Simulation summary

PBE run on rutile TiO2 (P42/mnm), +1.5% biaxial strain in the (001) plane finished: atomic volume = 10.9 Å3/atom; vs experimental value: unstrained TiO2 (P42/mnm): volume = 10.39 Å³/atom (300 K, diffraction)
PBEsol run on Pt3NiGeSi3 (Pm) finished: minimum first-shell coordination distance d_min of Pt = 2.345 Å, longest Pt–X distance (X = first-shell neighbor) = 2.941 Å
PBE run on hexagonal MoNbSe8W2 (P-6m2, no. 187), -1.5% biaxial strain in the (0001) plane finished: calculated E_gap = 0.00 eV
MACE-MPA-0 (machine-learned potential) run on tetragonal Li2O7PbSb2 (I4/mmm, no. 139) (remark: without LO-TO splitting) finished: maximum zone-center phonon frequency (no LO-TO splitting) = 704 cm^-1